First-principles data

When titanium orthosilicate (space group C2) (-1% biaxial strain in the (010) plane) is calculated with MACE-MPA-0 (machine-learned potential), the volume is 16 Å³ per atom. We ran PET-OMat-S+D3(BJ) (machine-learned potential) on Mg₂PCl (space group R3m) and found that its volume is 24 Å³ per atom. When 39R-SiC (space group R3m) (+2.25% uniaxial strain along [0001]) is calculated with CHGNet 0.3.0 (machine-learned potential), the volume is 11 Å³ per atom. In the lab, unstrained SiC (P3m1) shows a volume of 10.35 Å³/atom (diffraction). We ran SevenNet-l3i5 (machine-learned potential) on EuCoPdAl₉ (space group P6̄m2) and found that its volume is 18 Å³ per atom. When NbW2MoS8 (space group P3m1) (-1% biaxial strain in the (0001) plane) is calculated with GFN1-xTB (tight binding) (remark: doubtful: it relaxed to a cell whose proportions differ from the given one's by over 8%), the volume is 17 Å³ per atom. We ran MACE-MPA-0 (machine-learned potential) on Ti₂SnO (space group Cmmm) and found that its volume is 16 Å³ per atom. When ordered Cd₀.₅Hg₀.₅Se (space group P4̄m2) (+1% biaxial strain in the (001) plane) is calculated with WC, the volume is 29 Å³ per atom. We ran PET-OMAD-S (machine-learned potential) on K2CuSb (space group Cmcm) and found that its volume is 31 Å³ per atom. When SbB₅N₆ (space group P6̄m2) is calculated with PBE+D3(BJ), the volume is 11 Å³ per atom. When Hf₃Nb₂O₁₀ (space group I4/mmm) is calculated with SCAN, the volume is 11 Å³ per atom. We ran r2SCAN on Cs₂Se₃ (space group Cmc2₁) and found that its volume is 39 Å³ per atom. Measurements on Cs2Se3 (Cmc21) find a volume of 37.86 Å³/atom (diffraction). We ran PBE on ZrSn₃S₈ (space group R3̄m) (+3% biaxial strain in the (0001) plane) and found that its volume is 26 Å³ per atom. We ran PBE on ZrTiO4 (space group P21212) (-0.5% biaxial strain in the (010) plane) and found that its volume is 12 Å³ per atom. When Ba₂LaNbO₆ (space group C2/m) (-1.6% biaxial strain in the (010) plane) is calculated with r2SCAN, the volume is 16 Å³ per atom. Experiment gives unstrained Ba2LaNbO6 (C2/m) a volume of 16.10 Å³/atom (diffraction). We ran PET-OMat-S (machine-learned potential) on VWSi₄ (space group Amm2) and found that its volume is 13 Å³ per atom. We ran PBEsol on HfTiGe2Si2 (space group C2) (+2.4% biaxial strain in the (001) plane) and found that its volume is 16 Å³ per atom.